Computed values

Compound  Symmetry  lab value  Method  Remark  Volume [Å³ per atom]
Mo1 O8 Ti1 W1 Zr1  Pm  -  PET-OMat-S (machine-learned potential)  doubtful: it relaxed to a cell whose proportions differ from the given one's by over 8%  12.3
ZnTe  F-43m  volume = 28.22 Å³/atom (diffraction)  rSCAN  -  28.3
ordered Zr0.8Hf0.2N  R-3m  -  DFT-LDA  -  11.5
ordered Ge0.2Si0.8C  P3m1  -  PET-OMAD-S (machine-learned potential)  -  10.7